DFT results

Within DFT (r2SCAN), FeB in I41/amd is found to have a J_s of 1.52 T and a spin polarization at E_F of -39 %. In experiments on FeB (beta-FeB type, Pnma), the saturation moment per atom is 0.55 μB (4 K, magnetometry).

CoPd9Cu2 in P4/mmm was studied in DFT (r2SCAN), where its J_s equals 0.29 T and its spin polarization at E_F equals -26 %.

KZnPuBr6 in P-31c was studied in r2SCAN+U, where its J_s equals 0.18 T.

Within r2SCAN+U, Mg2CrO4 in C2/c is found to have a J_s of 0.32 T.

Within DFT (r2SCAN), Co5Pt in P-62m is found to have a J_s of 1.60 T and a spin polarization at E_F of -67 %.

Within r2SCAN+U, Ra2NiTaO6 in Fm-3m is found to have a J_s of 0.084 T and a spin polarization at E_F of 100 %.

Within DFT (r2SCAN), PuNiIr in Imma is found to have a J_s of 1.15 T and a spin polarization at E_F of 43 %.

VMnFe2 in P4/mmm was studied in DFT (r2SCAN), where its J_s equals 1.24 T and its spin polarization at E_F equals 0.0 %.

Cs2AgEuCl6 in Fm-3m was studied in r2SCAN+rVV10, where its J_s equals 0.23 T and its spin polarization at E_F equals 100 %.

InPuSn2Cl8 in P-1 was studied in r2SCAN+U, where its J_s equals 0.15 T.

Ni5Ir in Amm2 was studied in DFT (r2SCAN), where its J_s equals 0.77 T and its spin polarization at E_F equals -65 %.

MnFeGe in P-62m was studied in DFT (r2SCAN), where its J_s equals 1.55 T and its spin polarization at E_F equals -67 %.

Within DFT (r2SCAN), CoNi3 in P63/mmc is found to have a J_s of 1.15 T and a spin polarization at E_F of -78 %. Measurements on Co0.25Ni0.75 (alloy, Fm-3m) find a saturation moment per atom of 0.89 μB.

K2Cu2Br5 in Ima2 was studied in r2SCAN+rVV10, where its J_s equals 0.026 T and its spin polarization at E_F equals -83 %.

Within r2SCAN+rVV10, KPuGeSe4 in P21 is found to have a J_s of 0.29 T.

Within DFT (r2SCAN), Nb3Fe8Pt in R3m is found to have a J_s of 1.24 T and a spin polarization at E_F of -2 %.

Within DFT (r2SCAN), Ba3Zn2 in P4/mmm is found to have a J_s of 0.002 T and a spin polarization at E_F of -15 %.

HfFe4Zn in F-43m was studied in DFT (r2SCAN), where its J_s equals 1.23 T and its spin polarization at E_F equals -63 %.

MgMn2Ni9 in P4/mmm was studied in DFT (r2SCAN), where its J_s equals 1.02 T and its spin polarization at E_F equals -33 %.

Ni3Pt2 in Fdd2 was studied in DFT (r2SCAN), where its J_s equals 0.59 T and its spin polarization at E_F equals -74 %.

K3NiCl6 in P4/mnc was studied in r2SCAN+U+rVV10, where its J_s equals 0.044 T.

MnCo4Zn2 in Cmmm was studied in DFT (r2SCAN), where its J_s equals 1.40 T and its spin polarization at E_F equals -55 %.

Within DFT (r2SCAN), BaYb6Si7O24 in P21/m is found to have a J_s of 0.047 T.

Within DFT (r2SCAN), lacunar spinel GaV4S8 in F-43m is found to have a J_s of 0.26 T and a spin polarization at E_F of -100 %. In the lab, it shows a saturation moment per atom of 0.062 μB.